crystal  symmetry  case  experiment  method  result
zinc-blende CdTe  F-43m  -  shear modulus 14.2 GPa, Young's modulus 36.52 GPa (cubic), C11 53.51 GPa (zincblende, 298 K), C12 36.5 GPa (cubic, single crystal, 300 K, ultrasonic or resonance frequency), C44 20.18 GPa (zinc blende, 298 K), Poisson's ratio 0.41 (zincblende)  GGA-PBEsol  shear modulus (Hill average) 13.89 GPa; Young's modulus (Hill average) 37.48 GPa; elastic constant C11 52.61 GPa; elastic constant C12 35.93 GPa; elastic constant C44 19.55 GPa; Poisson's ratio (Hill average) 0.349
Li  Fm3̄m, no. 225  -  Li (Im-3m): shear modulus 4.24 GPa; Li (bcc, Im-3m): Young's modulus 11.7 GPa  PET-OMAD-S (machine-learned potential)  shear modulus (Hill average) 6.43 GPa; Young's modulus (Hill average) 16.64 GPa; elastic constant C11 17.21 GPa; elastic constant C12 11.55 GPa; elastic constant C44 11.04 GPa; highest zone-centre vibration of the computed cell 341.9 cm⁻¹
Al₂PdLi  Fm3̄m, no. 225  -  -  PET-OMAD-S (machine-learned potential)  shear modulus (Hill average) 45.42 GPa; Young's modulus (Hill average) 118.8 GPa; elastic constant C11 123.4 GPa; elastic constant C12 92.33 GPa; elastic constant C44 89.63 GPa; Poisson's ratio (Hill average) 0.307
BaMg2Sb2  P-3m1  -  -  AM05  shear modulus (Hill average) 26.04 GPa; Young's modulus (Hill average) 64.18 GPa; elastic constant C11 75.25 GPa; elastic constant C12 23.88 GPa; elastic constant C13 22.88 GPa
rock salt PbSe  -  at p = 2 GPa  PbSe (Fm-3m) at ambient pressure: shear modulus 26.2 GPa (isotropic average of measured elastic constants), Young's modulus 64.8 GPa, C44 15.91 GPa (298 K); PbSe (rock salt, Fm-3m) at ambient pressure: C11 123.7 GPa (298 K), C12 19.7 GPa (77.4 K)  GGA-PBE  shear modulus (Hill average) 29.66 GPa; Young's modulus (Hill average) 75.55 GPa; elastic constant C11 139.1 GPa; elastic constant C12 13.97 GPa; elastic constant C44 17.06 GPa
GaBP₂  P3m1, no. 156  -  -  PET-OMat-S (machine-learned potential)  shear modulus (Hill average) 73.92 GPa; Young's modulus (Hill average) 178.6 GPa; elastic constant C11 183.7 GPa; elastic constant C12 51.51 GPa; elastic constant C13 42.15 GPa; elastic constant C33 295.1 GPa
zircon-type ZrSiO₄  -  at p = 10 GPa  ZrSiO4 (I41/amd) at ambient pressure: shear modulus 109.3 GPa (single crystal, 295 K, Voigt-Reuss-Hill average of measured adiabatic elastic constants); ZrSiO4 (zircon, I41/amd) at ambient pressure: Young's modulus 230 GPa (298 K, approximate), C11 431.4 GPa (293 K, resonant ultrasound spectroscopy), C12 70.3 GPa (single crystal, set iii of three), C13 149 GPa, C33 489.6 GPa  PET-OMAD-S (machine-learned potential)  shear modulus (Hill average) 104.9 GPa; Young's modulus (Hill average) 276.9 GPa; elastic constant C11 470.0 GPa; elastic constant C12 91.76 GPa; elastic constant C13 175.3 GPa; elastic constant C33 501.3 GPa
Ti3NbN4  P4/mmm  -  -  GFN1-xTB (tight binding)  shear modulus (Hill average) 118.6 GPa; Young's modulus (Hill average) 307.3 GPa; elastic constant C11 428.7 GPa; elastic constant C12 187.1 GPa; elastic constant C13 154.8 GPa; elastic constant C33 404.5 GPa
antifluorite PbMg₂  -  -  shear modulus 28.3 GPa, Young's modulus 68.2 GPa, C11 71.7 GPa, C12 22.1 GPa, C44 30.9 GPa, Poisson's ratio 0.21  PET-OMAD-S (machine-learned potential)  shear modulus (Hill average) 25.30 GPa; Young's modulus (Hill average) 62.49 GPa; elastic constant C11 66.26 GPa; elastic constant C12 25.82 GPa; elastic constant C44 29.39 GPa; Poisson's ratio (Hill average) 0.235
Al₂RhTa  P4/mmm, no. 123  -  -  PET-OMat-S (machine-learned potential)  shear modulus (Hill average) 66.68 GPa; Young's modulus (Hill average) 176.8 GPa; elastic constant C11 244.1 GPa; elastic constant C12 157.0 GPa; elastic constant C13 121.8 GPa; elastic constant C33 237.7 GPa
rock salt ZnO  -  -  ZnO (P63mc): shear modulus 45.6 GPa (polycrystal, 298 K), Young's modulus 127 GPa (ceramic, 298 K, extrapolated to zero porosity), transverse speed of sound 2.945 km/s (300 K); ZnO (hexagonal, P63mc): Poisson's ratio 0.358 (polycrystal, 293 K); ZnO (hexagonal, point group 6mm, P63mc): longitudinal speed of sound 6400 m/s (single crystal, extensional mode)  PET-OMAD-S (machine-learned potential)  shear modulus (Hill average) 71.32 GPa; Young's modulus (Hill average) 188.0 GPa; energy relative to the wurtzite structure 111.2 meV/atom; Poisson's ratio (Hill average) 0.318; longitudinal speed of sound in a polycrystal 6.195 km/s; transverse speed of sound in a polycrystal 3.202 km/s
Ru₃LaB₂  P6/mmm, no. 191  -  -  PET-OMAD-S (machine-learned potential)  shear modulus (Hill average) 79.16 GPa; Young's modulus (Hill average) 211.2 GPa; elastic constant C11 312.0 GPa; elastic constant C12 188.6 GPa; elastic constant C13 133.7 GPa; elastic constant C33 371.6 GPa
NaCl-type BiSc  -  -  -  GGA-PBEsol  shear modulus (Hill average) 32.22 GPa; Young's modulus (Hill average) 82.82 GPa; elastic constant C11 147.0 GPa; elastic constant C12 22.96 GPa; elastic constant C44 20.10 GPa; highest zone-centre vibration of the computed cell 194.2 cm⁻¹
VTaC₂  R3m, no. 160  -  -  PET-OMat-S (machine-learned potential)  shear modulus (Hill average) 53.85 GPa; Young's modulus (Hill average) 148.2 GPa; elastic constant C11 280.4 GPa; elastic constant C12 167.9 GPa; elastic constant C13 155.5 GPa; elastic constant C33 272.6 GPa
TiSiC2  P-4m2  -  -  PET-OMAD-S (machine-learned potential)  shear modulus (Hill average) 58.25 GPa; Young's modulus (Hill average) 158.1 GPa; elastic constant C11 346.8 GPa; elastic constant C12 65.68 GPa; elastic constant C13 136.1 GPa; elastic constant C33 287.1 GPa
rock salt LiI  -  -  shear modulus 10.89 GPa (NaCl structure, polycrystal, 298 K, Voigt-Reuss-Hill average of single-crystal constants, from single-crystal elastic constants), Young's modulus 27.45 GPa (NaCl structure, polycrystal, 298 K, Voigt-Reuss-Hill average of single-crystal constants, from single-crystal elastic constants), C11 28.5 GPa (300 K), C12 14.21 GPa (NaCl structure, single crystal, 298 K, adiabatic, ultrasonic), C44 13.5 GPa (rock salt, single crystal)  GGA-PBE  shear modulus (Hill average) 12.41 GPa; Young's modulus (Hill average) 30.78 GPa; elastic constant C11 33.14 GPa; elastic constant C12 13.09 GPa; elastic constant C44 14.31 GPa
NaN3  R-3m  -  -  PET-OMat-S (machine-learned potential)  shear modulus (Hill average) 7.97 GPa; Young's modulus (Hill average) 21.57 GPa; elastic constant C11 33.70 GPa; elastic constant C12 8.16 GPa; elastic constant C13 19.25 GPa; elastic constant C33 90.80 GPa
CdZn₃Te₄  P4̄3m, no. 215  -  -  GGA-PBEsol  shear modulus (Hill average) 20.36 GPa; Young's modulus (Hill average) 53.46 GPa; highest zone-centre vibration of the computed cell 175.0 cm⁻¹; energy of mixing from CdTe and ZnTe in the F-43m structure 9.977 meV/atom; Poisson's ratio (Hill average) 0.313; longitudinal speed of sound in a polycrystal 3.600 km/s
Be₄TeS₃  P4̄3m, no. 215  -  -  GGA-PBEsol  shear modulus (Hill average) 56.94 GPa; Young's modulus (Hill average) 139.2 GPa; highest zone-centre vibration of the computed cell 661.0 cm⁻¹; energy of mixing from BeTe and BeS in the F-43m structure 84.34 meV/atom; Poisson's ratio (Hill average) 0.223; longitudinal speed of sound in a polycrystal 6.887 km/s
AlIn₂Sb₃  I4̄m2, no. 119  -  -  GGA-PBEsol  shear modulus (Hill average) 23.23 GPa; Young's modulus (Hill average) 59.69 GPa; elastic constant C11 82.23 GPa; elastic constant C12 21.30 GPa; elastic constant C13 35.70 GPa
rock-salt BaS  Fm-3m  at 2 GPa  -  GGA-PBEsol  shear modulus (Hill average) 28.10 GPa; Young's modulus (Hill average) 72.11 GPa; elastic constant C11 127.8 GPa; elastic constant C12 19.15 GPa; elastic constant C44 17.48 GPa
AlIn₂NAs₂  I4̄m2, no. 119  -  -  PET-MAD-S 1.6 (machine-learned potential)  shear modulus (Hill average) 36.52 GPa; Young's modulus (Hill average) 94.97 GPa; elastic constant C11 141.8 GPa; elastic constant C12 35.37 GPa; elastic constant C13 62.19 GPa; elastic constant C33 110.3 GPa
B₂AsN  P4̄m2, no. 115  -  -  PET-OMAD-S (machine-learned potential)  shear modulus (Hill average) 135.1 GPa; Young's modulus (Hill average) 329.5 GPa; highest zone-centre vibration of the computed cell 948.7 cm⁻¹; energy of mixing from BN and BAs in the F-43m structure 710.2 meV/atom; Poisson's ratio (Hill average) 0.220; longitudinal speed of sound in a polycrystal 8.823 km/s
C15 Au₂Na  -  -  -  PET-OMAD-S (machine-learned potential)  shear modulus (Hill average) 29.65 GPa; Young's modulus (Hill average) 79.48 GPa; elastic constant C11 110.4 GPa; elastic constant C12 69.22 GPa; elastic constant C44 37.88 GPa; Poisson's ratio (Hill average) 0.340